First-principles data

Within HSE06, Mn7Ru (Im-3m) (remark: doubtful) is found to have an atomic volume of 16.5 Å³ per atom.
Within MACE-MPA-0 (machine-learned potential), N2Zn3 (C2/m) is found to have an atomic volume of 11.5 Å³ per atom.
MgZr2Pt4Zn (R3m) (R3m order with 50% unlike pairs) was studied in r²SCAN, where its atomic volume equals 17.2 Å³ per atom.
NaBaLaBr6 (P3) was studied in r²SCAN, where its atomic volume equals 31.0 Å³ per atom.
Within HSE06+D3, CH4 (I-43m) (at 0.5 GPa) (remark: doubtful: two programs disagree under rVV10) is found to have an atomic volume of 8.5 Å³ per atom.
ordered Sn0.5Si0.5O2 (Cc) was studied in PBEsol, where its atomic volume equals 16.6 Å³ per atom.
Within r²SCAN+rVV10, C10H10F6ClN2P (C2/m) is found to have an atomic volume of 11.1 Å³ per atom.
hexagonal GePd2 was studied in r²SCAN, where its atomic volume equals 15.0 Å³ per atom.
Within r²SCAN, LiScSeTe (R3m) is found to have an atomic volume of 29.4 Å³ per atom.
Within PBEsol, Mn2NiZn3 (P4/mmm) is found to have an atomic volume of 12.4 Å³ per atom.
IrPY (P-6m2) was studied in HSE06, where its atomic volume equals 18.7 Å³ per atom.
Within MACE-MPA-0 (machine-learned potential), CoPtNi2Si4 (I4mm) (+2.4% biaxial strain in the (001) plane) is found to have an atomic volume of 12.6 Å³ per atom.
Within HSE06+D3(BJ), Mo2Se8TiW (P3m1) is found to have an atomic volume of 19.2 Å³ per atom.
Within HSE06+D3(BJ), hexagonal Sb2Te (under uniaxial strain of -1.5% in the [11-20] direction) is found to have an atomic volume of 29.5 Å³ per atom.
Within r²SCAN, GeTa2 (I4/mcm) is found to have an atomic volume of 16.7 Å³ per atom.
Within r²SCAN, cubic NbO3Sr (biaxially strained by -1% in the (001) plane) is found to have an atomic volume of 13.0 Å³ per atom. When unstrained NbO3Sr (Pnma) is measured, the volume is 13.07 Å³/atom (diffraction).
Ca4CuPdZn2 (P-6m2) was studied in r²SCAN+D3(BJ), where its atomic volume equals 27.6 Å³ per atom.
Within PET-OMat-S (machine-learned potential), Al2CoPt2 (Imm2) is found to have an atomic volume of 14.1 Å³ per atom.
ordered Mo0.25W0.75Te2 (Imm2) (biaxially strained by +2% in the (010) plane) was studied in r²SCAN+rVV10, where its atomic volume equals 26.6 Å³ per atom.
Within WC, Br2I2PbRb2 (I4/mmm) is found to have an atomic volume of 43.5 Å³ per atom.
Ge2W (I4/mmm) was studied in PET-OMat-S (machine-learned potential), where its atomic volume equals 15.4 Å³ per atom.
Al4NAs3 (Amm2) (at 4 GPa) was studied in PBEsol, where its atomic volume equals 18.3 Å³ per atom.
Within PBEsol, Co3Mo2Si4 (Imm2) is found to have an atomic volume of 13.4 Å³ per atom.
Pb2YZn (P4/nmm) was studied in PBEsol, where its atomic volume equals 24.1 Å³ per atom.
Y5N (R-3m) (-1.5% uniaxial strain along [1-100]) was studied in HSE06, where its atomic volume equals 26.7 Å³ per atom.
Within r²SCAN+D3(BJ), C10H6S2 (P-1) (external pressure of 0.5 GPa) is found to have an atomic volume of 10.7 Å³ per atom. As measured, C10H6S2 (P-1) at ambient pressure has a volume of 11.80 Å³/atom (298 K, diffraction).
CoFe2Mn4Ni3Pd2 (I4mm) was studied in PBEsol, where its atomic volume equals 12.3 Å³ per atom.
Within HSE06, Ge2Ni3Ru3Si2 (Cm) (biaxially strained by -1% in the (010) plane) is found to have an atomic volume of 13.4 Å³ per atom.
Within r²SCAN, Al2LiAgO4 (P-6m2) is found to have an atomic volume of 10.4 Å³ per atom.
CoSi4Zr4 (C2/m) was studied in r²SCAN, where its atomic volume equals 16.6 Å³ per atom.
Ag4In3Sn2Sb (P3m1) was studied in r²SCAN, where its atomic volume equals 24.1 Å³ per atom.
Within SevenNet-0 (machine-learned potential), Bi2NiRuTi2 (I-42d) is found to have an atomic volume of 19.8 Å³ per atom.